Computed values

Stillinger-Weber (force field) predicts that Hg5Se2Te3 (C2) (+3% biaxial strain in the (001) plane) has a volume of 32.1 Å³ per atom.
DFT (LDA) predicts that Mg10GeBi (C2) has a volume of 21.6 Å³ per atom.
PBE+D3(BJ) gives GaInTe$_2$ (P-6m2) a volume of 32.6 Å³ per atom.
GFN1-xTB (tight binding) predicts that AlIn$_3$N$_4$ (P3m1) has a volume of 16.1 Å³ per atom.
DFT-PBE predicts that CuAu I (under an applied pressure of 6 GPa) has a volume of 14.4 Å³ per atom. In the lab, CuAu (P4/mmm) at ambient pressure shows a volume of 14.39 Å³/atom (diffraction).
DFT (LDA) gives TaNb (P4/mmm) a volume of 17.5 Å³ per atom.
revTPSS gives SnHfPb$_2$O$_6$ (P4/mmm) a volume of 13.8 Å³ per atom.
PET-MAD-S 1.6 (machine-learned potential) predicts that Zn$_4$MgHf (Pmma) (biaxially strained by +0.75% in the (001) plane) has a volume of 16.2 Å³ per atom.
MACE-MPA-0 (machine-learned potential) gives Ir$_4$GeSi$_3$ (Pm) a volume of 14.8 Å³ per atom.
LAK gives PbSi$_3$C$_4$ (P3m1) a volume of 12.4 Å³ per atom.
DFT-PBEsol gives ScTaO$_4$ (scandium tantalate) (P-4m2) a volume of 10.4 Å³ per atom.
rev-vdW-DF2 predicts that SnInCo$_3$S$_2$ (R-3m) (biaxially strained by -1.5% in the (11-20) plane) has a volume of 15.5 Å³ per atom.
DFT-PBEsol gives SnNbBa$_2$O$_6$ (P4/mmm) (under an applied pressure of 15 GPa) a volume of 13.1 Å³ per atom.
AM05 predicts that CaCl$_2$ (calcium chloride) (Fm-3m) (biaxially strained by +1% in the (001) plane) has a volume of 25.3 Å³ per atom. Measurements on unstrained CaCl2 (Pnnm) find a volume of 28.09 Å³/atom (diffraction).
GFN1-xTB (tight binding) gives GeSi$_5$ (Imm2) (uniaxial [001] strain of +3%) a volume of 22.6 Å³ per atom.
GFN1-xTB (tight binding) gives SnSiGe$_2$ (Pm) a volume of 25.2 Å³ per atom.
DFT-PBEsol gives ZrO$_2$ (zirconia) (Pbcn) a volume of 12.2 Å³ per atom. Measurements on ZrO2 (P21/c) find a volume of 11.88 Å³/atom (diffraction).
DFT-PBE predicts that body-centered cubic gold has a volume of 18.0 Å³ per atom. In experiments on Au (Fm-3m), the volume is 16.88 Å³/atom (293 K, diffraction).
DFT-PBEsol gives Sn$_2$GeSi$_5$ (Cm) a volume of 23.6 Å³ per atom.
MACE-MPA-0 (machine-learned potential) gives Na3AsS4 (P-421c) (-2.4% biaxial strain in the (100) plane) a volume of 21.9 Å³ per atom.
SevenNet-0 (machine-learned potential) predicts that AlIn$_2$AsSb$_2$ (Imm2) (biaxially strained by -4.5% in the (001) plane) has a volume of 30.5 Å³ per atom.
RPBE predicts that SnNi$_3$PbS$_2$ (R-3m) (biaxially strained by +2.4% in the (0001) plane) has a volume of 18.7 Å³ per atom.
DFT-PBEsol gives Al$_2$Pd$_2$ZrHf (P-62m) a volume of 17.2 Å³ per atom.
DFT-PBEsol predicts that ReIrCu2N6 (R-3) has a volume of 10.1 Å³ per atom.
PET-OMat-S (machine-learned potential) gives hcp cobalt (P6$_3$/mmc) (biaxially strained by +0.8% in the (0001) plane) a volume of 10.9 Å³ per atom. When unstrained Co (P63/mmc) is measured, the volume is 11.07 Å³/atom (diffraction).
DFT-PBE gives 10H-zinc sulfide (initially P63mc, polymorph 1) a volume of 20.1 Å³ per atom. Experiment gives it a volume of 19.76 Å³/atom (10-layer polytype, diffraction).
DFT-PBEsol gives Li$_2$PbNBi (P4mm) a volume of 19.0 Å³ per atom.
DFT-PBE gives wurtzite InN (P63mc) a volume of 16.3 Å³ per atom. When it is measured, the volume is 15.39 Å³/atom (diffraction).
PET-OMat-S (machine-learned potential) predicts that hexagonal Laves phase Fe$_2$Ti (biaxially strained by -0.8% in the (0001) plane) has a volume of 12.5 Å³ per atom. In experiments on unstrained Fe2Ti (P63/mmc), the volume is 12.89 Å³/atom (diffraction).
PET-MAD-S 1.6 (machine-learned potential) predicts that GeSb2SeTe3 (Imm2) (at 3 GPa) has a volume of 29.2 Å³ per atom.
DFT-PBEsol predicts that CSi$_3$O$_8$ (P3m1) has a volume of 15.2 Å³ per atom.
MACE-MPA-0 (machine-learned potential) gives MoW$_2$O$_9$ (Cmmm) (biaxially strained by -0.8% in the (100) plane) a volume of 15.4 Å³ per atom.